Compound; Space group; Case; lab value; Theory; Remark; Result
tetragonal NiTi6N7 (nickel titanium nitride); No. 139; (110) face; -; r2SCAN; -; work function 2.99 eV
monoclinic La3Mg4Sb5O21; No. 5; -; -; r²SCAN+U; -; formation energy -2.55 eV/atom
trigonal Cr2N (chromium nitride); No. 162; (21-31) face; -; r2SCAN; -; surface energy 1.95 J/m2
monoclinic CaY2HfSe6 (calcium yttrium hafnium selenide); No. 12; -; -; r2SCAN; -; volume 28.6 Å³/atom
Co3Si5; C2/m; -; -; r2SCAN; -; "shear modulus 105 GPa; Young's modulus 271 GPa"
Ge3N4; R-3m; -; Ge3N4 (Fd-3m): bulk modulus = 295 GPa (powder, high-pressure equation of state); r2SCAN; -; bulk modulus 97 GPa
Hf13Pd5Ag2; P4/mmm; -; -; r2SCAN; the magnetic order is undecided; "largest atomic moment 0.42 μB; magnetisation 0.03 T; size of the spin polarisation at Fermi level 8 %; lead of parallel spins over the best other order 0.0 meV per magnetic atom"
monoclinic Co2NbTe6 (cobalt niobium telluride); No. 12; -; -; r²SCAN+rVV10; -; net magnetic moment 0.00 μB/atom
MgPdInSb3; P3m1; -; -; r²SCAN+rVV10; -; formation energy -0.37 eV/atom
NaCaBiO4; Pnma; (110) surface; -; r2SCAN; -; surface energy 0.95 J/m2
tetragonal Co3Pt2Cu3 intermetallic; No. 99; -; -; r2SCAN; -; calculated band gap 0.00 eV
tetragonal CuBe2O3 (copper beryllium oxide); No. 131; -; -; r²SCAN+U; -; "largest atomic moment 0.66 μB; magnetisation 0.00 T; lead of parallel spins over the best other order -3 meV per magnetic atom"
tetragonal CrBi3As (chromium bismuth arsenide); No. 129; -; -; r²SCAN+rVV10; -; "largest atomic moment 3.00 μB; magnetisation 0.00 T; size of the spin polarisation at Fermi level 0.00 %; lead of parallel spins over the best other order -102 meV per magnetic atom"
tetragonal Nb3Rh2As2 (niobium rhodium arsenide); No. 139; -; -; r²SCAN+rVV10; -; "density 9.26 g/cm³; energy above competing phases 291 meV/atom; cohesive energy 5.86 eV/atom; states at Fermi level 0.40 per eV per atom"
monoclinic Ni2FeF7 (nickel iron fluoride); No. 4; -; -; r²SCAN+U; -; calculated band gap 2.58 eV
monoclinic La2ZrO5 (lanthanum zirconium oxide); No. 14; -; -; r2SCAN; -; volume 14.2 Å³/atom